At the HISS level, rhombohedral MnGa4 (R-3m, #166) shows a density of states within about 0.4 eV of the Fermi level of 0.207 states/eV per atom and a largest spin moment on one atom of 2.970 μB. Measurements on MnGa4 (cubic PtHg4 type, Im-3m) find an ordered moment of 0.8 μB (for Mn, 1.5 K, neutron powder diffraction).
According to N12, orthorhombic TiBr2I (Cmcm, #63) (remark: doubtful: the cell's symmetry or starting geometry may have kept it from a lower structure) has a density of states within about 0.4 eV of the Fermi level of 1.154 states/eV per atom, a spin polarisation near the Fermi level of 14.64 % and a largest spin moment on one atom of 0.127 μB.
At the DFT (LDA) level, Pb substituting for Al in Zr3CuAl3Si2 (P31m) (1 in 9) shows a density of states within about 0.4 eV of the Fermi level of 0.427 states/eV per atom.
At the DFT (LDA) level, Ga replacing Sn in cubic antiperovskite Ba3SnN (1 out of 8) shows a density of states within about 0.4 eV of the Fermi level of 1.114 states/eV per atom.
According to DFT-HSE06, a neutral Pt vacancy (site 2 of 3) in orthorhombic Pt5AgZn6 (Cmmm, #65) (36 atoms per supercell) has a density of states within about 0.4 eV of the Fermi level of 0.190 states/eV per atom.
According to DFT-PBEsol, a neutral Pd vacancy (site 2 of 4) in tetragonal TiPd9Al2 (P4/mmm, #123) (48 atoms per supercell) has a density of states within about 0.4 eV of the Fermi level of 0.574 states/eV per atom.
At the optB88-vdW level, HfZr2TaN4 (P3m1) shows a density of states within about 0.4 eV of the Fermi level of 0.335 states/eV per atom.
According to r2SCAN+SOC, tetragonal Sc3AuAl2 (P4/mmm, #123) has a density of states within about 0.4 eV of the Fermi level of 0.659 states/eV per atom.
According to DFT-r2SCAN, Al substituting for Mg (12-fold site) in Mg8LaZn4 (C2/m) (1 in 16) has a density of states within about 0.4 eV of the Fermi level of 0.333 states/eV per atom.
At the DFT-r2SCAN level, neutral W on the Mo site (next to 8 W) in tetragonal W2Mo5 (I4/mmm, #139) (35 atoms per supercell) shows a density of states within about 0.4 eV of the Fermi level of 0.540 states/eV per atom.
According to DFT-r2SCAN, Cu replacing Cr in tetragonal CaCrNiAs2 (I-4m2, #119) (1 out of 5) (remark: doubtful) has a density of states within about 0.4 eV of the Fermi level of 0.476 states/eV per atom, a spin polarisation near the Fermi level of 33.74 %, a net spin moment of the cell of 6.632 μB and a largest spin moment on one atom of 2.601 μB.
According to OFR2, Ba substituting for Ti in gamma-TiAl (P4/mmm) (1 in 16) has a density of states within about 0.4 eV of the Fermi level of 0.864 states/eV per atom.
At the r2SCAN+rVV10 level, Mn replacing Ta (8-fold site) in rhombohedral Ta3Ru4Al (R-3m, #166) (1 out of 12) shows a density of states within about 0.4 eV of the Fermi level of 0.602 states/eV per atom and a largest spin moment on one atom of 4.051 μB.
According to vdW-DF, Pb replacing Fe in cubic FeIr3 (Pm-3m, #221) (1 out of 8) has a density of states within about 0.4 eV of the Fermi level of 1.116 states/eV per atom and a spin polarisation near the Fermi level of 21.30 %.
At the DFT (LDA) level, rhombohedral PtNi3GeSi3 (R3, #146) shows a density of states within about 0.4 eV of the Fermi level of 0.402 states/eV per atom.
At the vdW-DF-cx level, Nb5Si3 (Fmmm) shows a density of states within about 0.4 eV of the Fermi level of 0.416 states/eV per atom.